First-principles data

Compound; Space group; Theory; Result; measured
rhombohedral CdF6Li2Zn; R3; vdW-DF2; electron effective mass 0.53 m_0; -
marcasite-type FeSe2; Pnnm; PET-OMat-S+D3(BJ) (machine-learned potential); V/N 16.0 Å^3/atom; volume 16.48 Å³/atom (50 K, diffraction)